{"formula": "Sc4WRu5", "sg": "P4/mmm", "xc": "DFT-r2SCAN", "lattice constant a [Å]": 3.156, "lattice constant c [Å]": 16.05, "density [g/cm³]": 9.026, "mean distance to the nearest neighbour [Å]": 2.700, "shortest distance between two atoms [Å]": 2.670}
{"formula": "Mn2ZrWO8", "sg": "Cmmm", "case": "(010)-oriented surface, d_slab = 7.0 Å", "xc": "HSEsol", "remark": "not the ground state", "theoretical band gap [eV]": 2.94}
{"formula": "CoNiIn6", "sg": "Pmn21", "xc": "DFT-PBEsol", "formation energy [eV/atom]": -0.08}
{"formula": "Pb4Sn2S5Se", "sg": "Pm", "case": "As dopant on a S site (As_S) (site 1 of 5), 1 in every 20 substituted", "xc": "rVV10", "remark": "doubtful", "substitution energy [eV]": 1.64}
{"formula": "SrCaZn2Si2", "sg": "P-3m1", "xc": "PET-OMat-S (machine-learned potential)", "volume [Å³/atom]": 22.8}
{"formula": "MgS", "sg": "P42/mnm", "case": "(001)-oriented surface, d_slab = 10.2 Å", "xc": "vdW-DF-cx", "remark": "doubtful: it includes the strain energy of another functional's geometry", "surface energy [J/m2]": 0.76}
{"formula": "Ti2Ni2Al", "sg": "P4/mbm", "xc": "HSE12s", "density of states within about 0.4 eV of the Fermi level [states/eV per atom]": 0.462}
{"formula": "HfZr2CN2", "sg": "I4/mmm", "case": "(100)-oriented surface, d_slab = 9.7 Å", "xc": "DFT (LDA)", "remark": "doubtful: it includes the strain energy of another functional's geometry", "surface energy [J/m2]": 3.49}
{"formula": "CaCoF4", "sg": "I41/a", "xc": "DFT-PBEsol", "remark": "doubtful: the cell is unstable against strain in DFT", "elastic constant C11 [GPa]": 118.6, "elastic constant C12 [GPa]": 58.89, "elastic constant C13 [GPa]": 35.11, "elastic constant C33 [GPa]": 105.5, "elastic constant C44 [GPa]": 15.12}
{"formula": "MgGa5AlN2P5", "sg": "P1", "case": "dopant pair: middle", "xc": "WC", "remark": "doubtful: it includes the strain energy of another functional's geometry", "interaction energy of the pair (negative for attraction) [eV]": -0.783}
{"formula": "NbNi", "sg": "P4/mmm", "case": "(110)-oriented surface, d_slab = 5.7 Å", "xc": "DFT-PBEsol", "work function [eV]": 4.16}
{"formula": "YGaGe", "sg": "P3m1", "case": "(11-20)-oriented surface, d_slab = 10.3 Å", "xc": "WC", "remark": "doubtful: the cell's symmetry or starting geometry may have kept it from a lower structure", "density of states within about 0.2 eV of the Fermi level [states/eV per atom]": 0.407}
{"formula": "Hf4Zr2TiN7", "sg": "R3m", "case": "C dopant on a N site (C_N) (site 4 of 7), doped with 4.76% carbon", "xc": "DFT-r2SCAN", "lattice constant a [Å]": 3.194, "lattice constant c [Å]": 54.70, "mean distance from the doped site to its 6 nearest neighbours [Å]": 2.253, "change in volume per atom [%]": 0.407}
{"formula": "fluorite-type PtSn2", "case": "Mn dopant on a Sn site (Mn_Sn), 1 in every 16 substituted", "xc": "DFT-PBEsol", "density of states within about 0.4 eV of the Fermi level [states/eV per atom]": 0.348, "spin polarisation near the Fermi level [%]": -0.40, "net spin moment of the cell [μB]": 4.261, "largest spin moment on one atom [μB]": 3.985}
{"formula": "YGaI4", "sg": "C2/m", "xc": "r²SCAN+rVV10", "theoretical widest gap near the Fermi level [eV]": 1.369, "theoretical gap between filled and empty levels [eV]": 1.369}
{"formula": "Mg2Sn2GeO8", "sg": "C2", "xc": "DFT-HSE06", "energy of mixing from Mg2Ge3O8 and Mg2Sn3O8 in the C2/m structure [meV/atom]": 18.66}
{"formula": "Cr3C", "sg": "Pnma", "case": "(010)-oriented surface, d_slab = 16.5 Å", "xc": "DFT-HSE06", "work function [eV]": 4.31}
{"formula": "wolframite-type MgMoO4", "sg": "P2/c", "xc": "DFT (LDA)", "remark": "doubtful: it includes the strain energy of another functional's geometry", "formation energy [eV/atom]": -2.68, "lab value": "MgMoO4 (C2/m): formation enthalpy -2.419 eV/atom (298 K, Kubaschewski's thermochemical tables)"}
{"formula": "TiMoC2", "sg": "R-3m", "xc": "DFT (LDA)", "remark": "doubtful: it includes the strain energy of another functional's geometry", "formation energy [eV/atom]": -0.52}
{"formula": "Sr3PdCu", "sg": "P21/m", "case": "(100) surface, 14.1 Å film", "xc": "DFT-PBEsol", "density of states within about 0.2 eV of the Fermi level [states/eV per atom]": 0.514}
{"formula": "TaWN", "sg": "P31m", "case": "(10-10)-oriented surface, d_slab = 18.0 Å", "xc": "DFT-PBEsol", "surface energy [J/m2]": 2.82}
{"formula": "In2Al3BAs6", "sg": "Cm", "case": "neutral Al-on-In antisite (site 2 of 2), 36-atom cell, from the pure elements", "xc": "DFT (LDA)", "remark": "doubtful: it includes the strain energy of another functional's geometry", "formation energy [eV]": -0.53}
{"formula": "Mn2IrCo2PtAl2", "sg": "P-4m2", "xc": "DFT-PBEsol", "lattice constant a [Å]": 4.156, "lattice constant c [Å]": 5.860}
{"formula": "CaIn2Te2S2", "sg": "C2", "xc": "PET-MAD-S 1.6+D3(BJ) (machine-learned potential)", "highest zone-centre vibration of the computed cell [cm⁻¹]": 314.1}